[HSE] CaZrSiO5 in C2/c, No. 15: calculated energy band gap = 6.3 eV
[r²SCAN] Ti4NbRu in C2/m, No. 12: calculated energy band gap = 0.0 eV
[HSE] Na2LaAcS4 in P2/m, No. 10: calculated energy band gap = 3.4 eV
[HSE] NpZrS4 in C2/m, No. 12: calculated energy band gap = 2.2 eV
[HSE] Ba4ZrTi3O12 in R-3m: calculated energy band gap = 3.6 eV
[HSE] Ba3RhBi in Pm-3m: calculated energy band gap = 0.0 eV
[HSE] K6SrCl8 in Fm-3m: calculated energy band gap = 6.7 eV
[r²SCAN] Ca2CuAu3Zn4 in P-4m2, No. 115: calculated energy band gap = 0.0 eV
[HSE] BiCuW2O8 in P-1: calculated energy band gap = 2.4 eV; vs experiment: smallest direct gap = 1.95 eV (triclinic, powder, UV-vis absorption)
[HSE] CeIBrF in R3m, No. 160: calculated energy band gap = 3.9 eV
[r²SCAN] Mg13Ir in C2/m, No. 12: calculated energy band gap = 0.0 eV
[r²SCAN] K2CeNpN4 in P2/m, No. 10: calculated energy band gap = 1.1 eV
[HSE] CsBiN in C2/m: calculated energy band gap = 0.0 eV
[HSE] HgSn2Bi2 in C2/m, No. 12: calculated energy band gap = 0.0 eV
[HSE] Au2F in P4/nmm, No. 129: calculated energy band gap = 0.0 eV
[HSE] Li2YNpF8 in I-4, No. 82: calculated energy band gap = 4.1 eV